First-principles data

FePt3 intermetallic in I4/mmm, +0.75% (001) biaxial strain
functional: EAM (force field)
V/N: 13.9 Å^3/atom
experimental value: unstrained FePt3 (Pm-3m): volume = 14.42 Å³/atom (diffraction)

SnTaMoS6 in P3m1
functional: DFT (LDA)
V/N: 18.6 Å^3/atom

ordered CdS0.25Se0.5Te0.25 in I-42m
functional: AM05
V/N: 28.6 Å^3/atom

lanthanum gadolinium selenide (La6GdSe8) in Fm-3m
functional: DFT-PBEsol
V/N: 28.7 Å^3/atom

In2TeS in P4/mmm
functional: DFT (LDA)
V/N: 24.9 Å^3/atom

C2H6Te2 in P212121
functional: rVV10
V/N: 14.1 Å^3/atom

CdZn2SeTe2 in P3m1
functional: WC
V/N: 27.8 Å^3/atom

Ce2N2Cl5 in Cmmm, at 1 GPa
functional: DFT-PBEsol
V/N: 25.1 Å^3/atom

Cs2H2SSe in P-1
functional: PET-OMat-S (machine-learned potential)
V/N: 34.1 Å^3/atom

tantalum sulfide (TaS2) in P-6m2
functional: rev-vdW-DF2
V/N: 19.2 Å^3/atom
experimental value: TaS2 (Fmm2): volume = 35.06 Å³/atom (diffraction)

Cu5Al3 in P3m1
functional: PET-OMat-S (machine-learned potential)
V/N: 13.3 Å^3/atom

AgNi3Al4 in P4/mmm
functional: rev-vdW-DF2
V/N: 12.9 Å^3/atom

Cu2ZnGeS3Te in Aem2
functional: DFT (r2SCAN)
V/N: 20.5 Å^3/atom

Ba2Au2Zn in C2/m, -1.6% biaxial strain in the (001) plane
functional: DFT (r2SCAN)
V/N: 30.2 Å^3/atom

VSn2PtSe8 in P-3m1
functional: r²SCAN+rVV10
V/N: 23.7 Å^3/atom

hafnium nickel sulfide (HfNi4S4) in I-42m
functional: hybrid DFT (HSE06)
V/N: 16.4 Å^3/atom

C4O2Se4 in P21/c, +1.5% (010) biaxial strain
functional: HSE06+D3
V/N: 20.9 Å^3/atom

TiPt8 intermetallic in I4/mmm, uniaxial strain ε = -0.5% along [001]
functional: DFT-PBEsol
V/N: 14.9 Å^3/atom
experimental value: unstrained TiPt8 (I4/mmm): volume = 14.96 Å³/atom (diffraction)

Rh2CuGe in Fm-3m
functional: SevenNet-0 (machine-learned potential)
V/N: 13.5 Å^3/atom

cesium bismuth telluride (CsBiTe2) in R3m
functional: DFT (LDA)
V/N: 38.6 Å^3/atom

MgZrNi2 intermetallic in P42/mmc
functional: EAM (force field)
V/N: 16.3 Å^3/atom

TiNiGa in P-62m
functional: DFT (r2SCAN)
V/N: 13.6 Å^3/atom
experimental value: volume = 14.08 Å³/atom (diffraction)

AlB6As7 in R3
functional: PET-OMat-S (machine-learned potential)
V/N: 15.2 Å^3/atom

VRh in P4/mmm, at 3 GPa
functional: rMS-RPBEl
V/N: 13.3 Å^3/atom
experimental value: VRh (P4/mmm) at ambient pressure: volume = 13.58 Å³/atom (diffraction)